DFT results

Compound	Symmetry	System	Method	Remark	Volume [Å³ per atom]	experiment
Bi₆Y₅La	C2/m, No. 12	-	DFT-r2SCAN	-	32.5	-
BiLa	P4/mmm, No. 123	-	SCAN	-	31.9	-
TlHgKCl₆	P312, No. 149	-	DFT-r2SCAN	-	30.6	-
CrTa₃Zr₂	R-3m, No. 166	uniaxially strained by +2.4% along [1-100]	LAK	-	20.0	-
Ga₄Sc₅	C2/m, No. 12	-	DFT-HSE06	-	19.8	-
AuMn₃N	P-4m2, No. 115	-3% (110) biaxial strain	MACE-MPA-0 (machine-learned potential)	doubtful	12.1	-
Y2NiZn	P4/mmm	-	HISS	-	21.0	-
AuPd₈Ge₂	C2/m, No. 12	-3% (001) biaxial strain	MACE-MPA-0 (machine-learned potential)	-	15.4	-
NbTaP₂	Pc, No. 7	-	DFT-r2SCAN	-	15.8	-
In2AsPO6	R3m	-	DFT-PBEsol	-	15.4	-
RuV₂	P-3m1, No. 164	-	DFT-r2SCAN	-	13.2	-
A15 Ta3Au	Pm-3n	-2.4% uniaxial strain along [110]	DFT-PBEsol	-	17.3	unstrained Ta3Au (Pm-3n): volume 17.78 Å³/atom (diffraction)
Ag2Te2O7	Imma	+1.5% biaxial strain in the (001) plane	MACE-MPA-0 (machine-learned potential)	-	13.7	-
CsMg3ZnPAs2	Pmm2	-0.5% biaxial strain in the (010) plane	MACE-MPA-0+D3(BJ) (machine-learned potential)	-	23.9	-
Ga₇AlP₄Bi₄	R3m, No. 160	-	SevenNet-l3i5 (machine-learned potential)	-	26.3	-
TaZr₃Si₂	P-3m1, No. 164	-	DFT-r2SCAN	-	18.3	-
AlNiFeTi	F-43m, No. 216	-	mBEEF	doubtful	12.3	-
Sn₃Ge₃Se₅Te	P4mm, No. 99	+0.8% (001) biaxial strain	SOGGA11	-	24.3	-
MnP-type IrSi	Pnma	-	vdW-DF-cx	-	14.3	volume 13.99 Å³/atom (diffraction)
V₄Ag₃CuO₁₂	Immm, No. 71	-3% (001) biaxial strain	DFT-PBEsol	-	9.7	-
Sn₂Ti₃Hf	P3m1, No. 156	-	PET-MAD-S 1.6 (machine-learned potential)	-	19.0	-
BiRhSe	P2₁3, No. 198	+1% (111) biaxial strain	DFT-PBEsol	-	20.9	-
Co₄LaCaAs₄	P4/mmm, No. 123	-	DFT-PBEsol	-	16.2	-
VNb₃Se₈	P-6m2, No. 187	-	r2SCAN+D3(BJ)	-	21.8	-
Ga₂Zn₄Y	Cmmm, No. 65	pressure: 5 GPa	DFT-r2SCAN	-	16.0	-
SnGeC₁₀	P3m1, No. 156	-	MS0	-	9.1	-
Ti₄C₃Bi	R-3m, No. 166	-	DFT-r2SCAN	-	13.1	-
AlMg₃NiCe	Cmcm, No. 63	-	MACE-MPA-0 (machine-learned potential)	-	21.3	-
2H-TaSe₂	P6₃/mmc, No. 194	uniaxially strained by +1.2% along [1-100]	r2SCAN+D3(BJ)	-	22.4	unstrained TaSe2 (P63/mmc): volume 21.58 Å³/atom (diffraction)
Pt16BiSb	C2/m	-	HSEsol	-	15.5	-
Zn₂PbO₃	Immm, No. 71	pressure: 2.5 GPa	MACE-MPA-0 (machine-learned potential)	-	12.9	-
Al₅FeMn₄	P4/mmm, No. 123	-	DFT-PBEsol	-	12.4	-